| Crystal | Symmetry | System | Functional | Remark | Result | expt. |
|---|---|---|---|---|---|---|
| LaOBr (lanthanum oxide bromide) | P4/nmm, #129 | external pressure of 1.5 GPa | LDA+SOC | without LO-TO splitting | highest optical phonon frequency at Γ 455 cm-1 | - |
| CrSn2 | I4/mmm, #139 | - | r²SCAN | - | crystallographic density Dx 8.640 g cm⁻³; mean distance to the closest neighbouring atom 2.824 angstrom; a-axis length 3.494 angstrom; c lattice constant 9.115 angstrom; average Sn-site bond length (10 nearest neighbors) 2.943 angstrom | - |
| CuAlCOCl4 | P-1, #2 | ε_[100] = -1%, uniaxial | PET-OMat-S+D3(BJ) (machine-learned potential) | - | V/N 23 A^3/atom | unstrained CuAlCOCl4 (P-1): volume 24.41 Å³/atom (298 K, diffraction) |
| BaSr2Bi2 | P-3m1, #164 | - | PBEsol+D3 | doubtful: it relaxed to a cell whose proportions differ from the given one's by over 8% | hole effective mass (harmonic mean over directions) 0.199 m0 | - |
| Pt2S2SeTe | Pm, #6 | +1.5% shear, axes [010] and [100] | HSE06+D3(BJ) | - | calculated band gap 0.0 eV | - |
| ilmenite cadmium metastannate | R-3, #148 | biaxial ε∥ = +2.4%, (10-10) plane | GGA-PBEsol | doubtful | relative permittivity εr (electronic contribution, averaged over directions) 5.100; n∞ (orientational average) 2.258 | - |
| Ba2GeTe4 | P21/m, #11 | - | HSE | - | crystallographic density Dx 5.250 g cm⁻³; mean distance to the closest neighbouring atom 2.840 angstrom; a-axis length 7.752 angstrom; cell length b 7.695 angstrom; c lattice constant 9.574 angstrom; lattice parameter β (conventional cell) 108.2 deg | - |
| Ga2TeS | R3m, #160 | - | r2SCAN+D3(BJ)-ATM | - | enthalpy of formation -0.3 eV atom⁻¹ | - |
| cadmium gallium oxide spinel | - | - | MS1 | - | V/N 12 A^3/atom | - |
| MgTi2Cu3 | P4/mmm, #123 | - | r²SCAN | - | V/N 15 A^3/atom | - |
| Hf3ZrSe8 | P-3m1, #164 | - | PBE0-1/3 | - | calculated lowest direct band-gap energy E_dir 3.014 eV | - |
| Ti3Mo2 | R-3m, #166 | - | EAM (force field) | - | B0 145 GPa | - |
| Al7P4As3 | R3m, #160 | - | PET-OMAD-S (machine-learned potential) | - | GH 38.99 GPa; Hill-averaged Young's modulus 100.1 GPa; C11 138.2 GPa; C12 52.35 GPa; C13 42.03 GPa; C33 144.4 GPa | - |
| InSnS3 | P-31m, #162 | - | optPBE-vdW | - | enthalpy of formation -0.5 eV atom⁻¹ | - |
| AsSeCl | P3m1, #156 | biaxial ε∥ = -1.5%, (0001) plane | rVV10 | - | V/N 24 A^3/atom | - |
| Ca2ZnAsSb | Cmc21, #36 | - | GGA-PBEsol | - | calculated lowest direct band-gap energy E_dir 0.530 eV | - |
| VNiPt2 | P4/mmm, #123 | - | r2SCAN+rVV10 | - | net spin moment 0.3 Bohr magnetons per atom | - |
| TiFeCoSi | F-43m | +1.5% biaxial strain in the (001) plane | LDA | doubtful: the smearing may have much effect on the result | net spin moment 0.2 Bohr magnetons per atom | unstrained TiFeCoSi (F-43m): saturation moment per atom 0.3108 μB (magnetometry) |
| SrMgPdSi2 | I-4m2, #119 | - | PET-OMat-S (machine-learned potential) | - | C44 56.83 GPa; Poisson's ratio (Hill) 0.237; polycrystalline longitudinal elastic wave velocity vl 5.377 km/s; vt (polycrystal) 3.157 km/s; elastic Debye temperature θD 383.6 K | - |
| NaLa2TaO6 | P21/c | - | HSE | - | calculated lowest direct band-gap energy E_dir 5.848 eV | - |
| rhombohedral NiF3 | R-3c | - | LDA | - | net spin moment 0.2 Bohr magnetons per atom | - |
| Mo2AlC MAX phase | P63/mmc | - | HSE | - | min. optical phonon freq. at Γ (imag. as negative) 81.03 cm-1 | - |
| MgNiTh2N4 | Pmm2, #25 | - | HSE | doubtful | calculated lowest direct band-gap energy E_dir 0.850 eV | - |
| Ni2AuAl | P4/mmm, #123 | - | HISS | - | min. optical phonon freq. at Γ (imag. as negative) 129.9 cm-1 | - |